First-principles data

Formula & Symmetry & Case & Theory & Remark & Result & lab value \\
\hline
CTi₂Zr & No. 194 & - & hybrid DFT (HSE06) & - & computed bandgap energy 0.00 eV & - \\
As₃Ge₂PZn₂ & No. 1 & -1% uniaxial strain along [100] & DFT (r2SCAN) & - & maximum distance from As to its first-shell neighbors 2.529 Å; avg. transverse strain εT 0.234 % & - \\
In₅Lu₃ & No. 65 & - & hybrid DFT (HSE06) & - & formation enthalpy -0.44 eV per atom & - \\
Ga7P2Bi4Sb & R3m & - & r2SCAN+SOC & - & electronic DOS in a window of about ±0.4 eV centered on the Fermi energy 0.098 states/eV per atom & - \\
O₆Si₂Ti & No. 5 & - & MACE-MPA-0 (machine-learned potential) & - & cell volume per atom 15.2 Å3/atom & - \\
Hg₂S₂Te₃Zn₃ & No. 160 & +1.5% uniaxial strain along [1-100] & N12 & - & computed bandgap energy 0.00 eV & - \\
AlMo₄Ti₅ & No. 123 & - & DFT-PBEsol & - & formation enthalpy -0.16 eV per atom & - \\
Fe₂Ni₃V & No. 123 & +1.6% biaxial strain in the (001) plane & DFT-PBEsol & - & cell volume per atom 11.1 Å3/atom & - \\
C₅Mo₃TiW & No. 38 & - & DFT-PBEsol & - & electronic DOS in a window of about ±0.2 eV centered on the Fermi energy 0.478 states/eV per atom & - \\
GeLu & No. 63 & on the lattice of YGe & PET-MAD-S 1.6 (machine-learned potential) & - & K0 58 GPa & - \\
HfSi & No. 194 & - & DFT (LDA) & - & cell volume per atom 22.7 Å3/atom & HfSi (Pnma): volume = 16.97 Å³/atom (diffraction) \\
GaIn₄Sb₆Sc & No. 25 & - & rSCAN & - & CBM effective mass 0.07 m0 & - \\
galena (PbS) & Fm-3m & -0.5% biaxial strain in the (110) plane & DFT (r2SCAN) & without LO-TO splitting & maximum zone-center phonon frequency (no LO-TO splitting) 59 cm^-1 & unstrained PbS (Fm-3m): highest zone-centre phonon = 65.04 cm⁻¹ (300 K, zone-centre TO phonon) \\
Al₂MgO₄ spinel & - & - & r2SCANh & - & computed minimum direct band gap 7.110 eV & - \\
Ag₂AsInSe₄ & No. 82 & - & SevenNet-0+D3(BJ) (machine-learned potential) & - & cell volume per atom 27.3 Å3/atom & - \\
Cr3Si-type AlMo₃ & - & -2% uniaxial strain along [111] & SG4 & - & cell volume per atom 14.8 Å3/atom & - \\
Ti & No. 227 & - & DFT (r2SCAN) & - & electronic DOS in a window of about ±0.2 eV centered on the Fermi energy 0.852 states/eV per atom; spin polarisation of the electronic states near the Fermi level -40.55 %; Hill shear modulus 37.18 GPa; VRH-averaged elastic modulus E 99.20 GPa; elastic stiffness c11 150.5 GPa; elastic stiffness c12 74.07 GPa & Ti (P63/mmc): shear modulus = 43.8 GPa (293 K, isotropic aggregate); Ti (hcp, P63/mmc): Young's modulus = 110 GPa \\
Ge₂Ru₄Si₂TaZr₂ & No. 71 & - & BLYP & doubtful: it includes the strain energy of another functional's geometry & formation enthalpy -0.41 eV per atom & - \\
Al₄Co₅Ni & No. 123 & at 5 GPa & PBEsol+DMFT & - & largest paramagnetic-state d-shell local moment at long times 0.444 μB; maximum equal-time d-shell moment 1.436 μB; m*/m_band 1.834 & - \\
B₂Nb₃ & No. 127 & +3% uniaxial strain along [110] & PET-MAD-S 1.6 (machine-learned potential) & - & cell volume per atom 13.0 Å3/atom & - \\
H₆KMnNa & No. 129 & - & HSE06+SOC & - & largest on-site spin moment 3.221 μB; maximum absolute site-resolved orbital moment m_orb 0.004 μB & - \\
Pt₈Rh & No. 139 & - & DFT (r2SCAN) & - & a 8.332 Å; cell parameter along the c axis 3.920 Å; crystal density 20.30 g/cm^3; ⟨dNN⟩ 2.758 Å; shortest Pt–neighbor distance in the first coordination shell 2.752 Å; maximum distance from Pt to its first-shell neighbors 2.807 Å & - \\
In2Al6N5As3 & P3m1 & - & DFT-PBEsol & - & formation enthalpy -0.58 eV per atom & - \\
Cu₃Ni₃V₂ & No. 47 & - & PBEsol+DMFT & - & largest paramagnetic-state d-shell local moment at long times 2.057 μB; maximum equal-time d-shell moment 2.636 μB & - \\